MgZr2N3Cl (space group P4/mmm) / r2SCAN / C44: 26.01 GPa / Poisson's ratio νH in the Hill approximation: 0.303
I-AuBr (space group I41/amd) / GW (G₀W₀@PBEsol) / calculated Eg: 2.37 eV
KLiTe2 (space group P63/mmc) / HSE06 / calculated Eg: 0.80 eV
ordered HgS0.5Te0.5 (space group P4/mmm), fixed Eu2STe cell / PBE / average distance from each atom to its closest neighbor: 3.118 Å / mean bond length between the Hg site and its 6 nearest neighbours: 3.120 Å
Ge2BiAsTe5 (space group P3m1) / rev-vdW-DF2 / ΔHf: -0.10 eV per atom
ordered PbS0.25Se0.5Te0.25 (space group C2/m) / RPBE / calculated Eg: 0.54 eV
Ag1 Al1 Ca1 Li1 (space group F-43m), 2.5 GPa / PBEsol / cell volume per atom: 18.4 Å³ per atom
Al2 La1 (space group Fd-3m), fixed CaAl2 cell / PBEsol / bulk modulus K: 84 GPa; vs lab value: unstrained Al2 La1 (Fd-3m): bulk modulus 69 GPa
klockmannite CuSe (space group P63/mmc), -0.75% biaxial strain in the (0001) plane / MACE-MPA-0 (machine-learned potential) / cell volume per atom: 20.4 Å³ per atom; vs lab value: unstrained CuSe (P63/mmc): volume 19.31 Å³/atom (diffraction)
KAsO2 (space group Pbcm) / PBEsol / cell volume per atom: 17.9 Å³ per atom; vs lab value: volume 18.03 Å³/atom (diffraction)
C2 N3 Nb5 (space group R-3m) / PET-OMat-S (machine-learned potential) / ΔHf: -0.76 eV per atom
ordered Sn0.3Ge0.7 (space group R3m) / GFN1-xTB (tight binding) / bulk modulus K: 65 GPa
O2 Ti1 (space group P42/nmc) / PBEsol (remark: without LO-TO splitting) / highest optical phonon frequency at Γ: 674 cm-1; vs lab value: O2 Ti1 (rutile, P42/mnm): highest zone-centre phonon 826 cm⁻¹ (single crystal, B2g mode)
O3 Sr1 Ti1 (space group Amm2), +1.6% uniaxial strain parallel to [100] / r2SCAN / strain energy per atom: 2.589 meV per atom / uniaxial stress (+ tensile, − compressive): 4.279 GPa
Mo1 Si8 Ti3 (space group C222), +0.5% (001) biaxial strain / PBEsol / cell volume per atom: 13.7 Å³ per atom
InGaSeTe (space group P-3m1), -1% biaxial strain in the (0001) plane / B3LYP / calculated Eg (direct): 1.079 eV